Formula  Symmetry  System  Functional  Remark  Result  observed
UPd2Al3  P6/mmm  -  HSE06  not the ground state  electronic DOS in a window of about ±0.4 eV centered on the Fermi energy 0.362 states/eV per atom; degree of spin polarisation around E_F 9.17 %; maximum atom-resolved spin moment 2.463 Bohr magnetons  ordered moment 0.85 μB (hexagonal, for U)
Bi2O2Te  I4/mmm  point defect Co_Bi, 1-in-10 replacement  r2SCAN  -  electronic DOS in a window of about ±0.4 eV centered on the Fermi energy 0.158 states/eV per atom; degree of spin polarisation around E_F -1.80 %; total magnetic moment per cell 3.004 Bohr magnetons; maximum atom-resolved spin moment 2.563 Bohr magnetons  -
Sc3Pt2Au  P4/mmm  -  TM  -  electronic DOS in a window of about ±0.4 eV centered on the Fermi energy 0.651 states/eV per atom  -
CoAuSn6  R-3  point defect Ni_Co, 1-in-4 replacement  HSE06  -  electronic DOS in a window of about ±0.4 eV centered on the Fermi energy 0.334 states/eV per atom  -
SrFeO2Cl  C2/m  point defect H_i×, periodic cell with 30 atoms  PBEsol  not the ground state  electronic DOS in a window of about ±0.4 eV centered on the Fermi energy 0.395 states/eV per atom; degree of spin polarisation around E_F -53.86 %; total magnetic moment per cell 23.06 Bohr magnetons; maximum atom-resolved spin moment 3.420 Bohr magnetons  -
Co6Al5CdSi3  P31m  far pair  BLYP  -  electronic DOS in a window of about ±0.4 eV centered on the Fermi energy 0.614 states/eV per atom  -
Y8GeP3Se4  R-3m  S substituting for P, 1 in 6  HSE06  -  electronic DOS in a window of about ±0.4 eV centered on the Fermi energy 0.279 states/eV per atom  -
Pd2SnSe3  P-3  -  rev-vdW-DF2  -  electronic DOS in a window of about ±0.4 eV centered on the Fermi energy 0.506 states/eV per atom  -
FeAl2B2  P4/mbm  point defect V_Al×, periodic cell with 40 atoms  PBEsol  -  electronic DOS in a window of about ±0.4 eV centered on the Fermi energy 0.434 states/eV per atom; maximum atom-resolved spin moment 0.000 Bohr magnetons  -
NbRh  Pmma  -  HSE06  -  electronic DOS in a window of about ±0.4 eV centered on the Fermi energy 0.733 states/eV per atom  -
Sr2TiPd3As4  P-4m2  point defect Ti_Pd× (5-fold site), periodic cell with 40 atoms  r2SCAN  -  electronic DOS in a window of about ±0.4 eV centered on the Fermi energy 0.501 states/eV per atom  -
Ta3Ir4Al  P4/mmm  -  r2SCAN  -  electronic DOS in a window of about ±0.4 eV centered on the Fermi energy 0.577 states/eV per atom  -
CaZnGe  P63/mmc  Ni substituting for Zn, 1 in 8  PBEsol  -  electronic DOS in a window of about ±0.4 eV centered on the Fermi energy 0.367 states/eV per atom  -
Ga2Al4N3As3  P3m1  Hg substituting for Al (next to 4 As), 1 in 12  vdW-DF3-opt1  -  electronic DOS in a window of about ±0.4 eV centered on the Fermi energy 0.137 states/eV per atom  -
Pt5SnSb  P4/mmm  point defect V_Pt× (12-fold site), periodic cell with 28 atoms  HISS  -  electronic DOS in a window of about ±0.4 eV centered on the Fermi energy 0.257 states/eV per atom  -
BaSr  P63/mmc  point defect La_Ba, 1-in-18 replacement  PBEsol  -  electronic DOS in a window of about ±0.4 eV centered on the Fermi energy 1.550 states/eV per atom  -
BaLaPd2Ga2  P-3m1  point defect Co_Pd, 1-in-8 replacement  HSE06  -  electronic DOS in a window of about ±0.4 eV centered on the Fermi energy 0.650 states/eV per atom  -
V7Al  R-3m  Zn substituting for Al, 1 in 4  r2SCAN  -  electronic DOS in a window of about ±0.4 eV centered on the Fermi energy 1.228 states/eV per atom  -
LaZnAl2Si  I4mm  point defect Sr_La, 1-in-9 replacement  mBEEF  -  electronic DOS in a window of about ±0.4 eV centered on the Fermi energy 0.417 states/eV per atom  -
Hf2AgS4  Fd-3m  Au substituting for Ag, 12.5% Au  PBEsol  -  electronic DOS in a window of about ±0.4 eV centered on the Fermi energy 0.350 states/eV per atom  -
NbCo6Al5  Cmmm  -  PBEsol  -  electronic DOS in a window of about ±0.4 eV centered on the Fermi energy 0.579 states/eV per atom; degree of spin polarisation around E_F 21.96 %; G_H 92.40 GPa; polycrystalline Young's modulus (Hill) 239.3 GPa; maximum atom-resolved spin moment 0.413 Bohr magnetons; polycrystalline Poisson's ratio ν (Hill average) 0.295  -
Ta2V2Si4As3P  I4mm  -  PBEsol  -  electronic DOS in a window of about ±0.4 eV centered on the Fermi energy 0.276 states/eV per atom; energy of mixing ΔE_mix (reference states: TaVSi2As2 and TaVSi2P2, both in space group P4mm) 16.65 meV atom⁻¹  -
Heusler NbCo2Al  -  -  WC  -  electronic DOS in a window of about ±0.4 eV centered on the Fermi energy 0.474 states/eV per atom; degree of spin polarisation around E_F 26.02 %; maximum atom-resolved spin moment 1.020 Bohr magnetons  ordered moment 0.67 μB (for Co)
Sr2IrCoSi2  P-4m2  point defect Ru_Ir, 1-in-4 replacement  PBEsol  -  electronic DOS in a window of about ±0.4 eV centered on the Fermi energy 0.563 states/eV per atom  -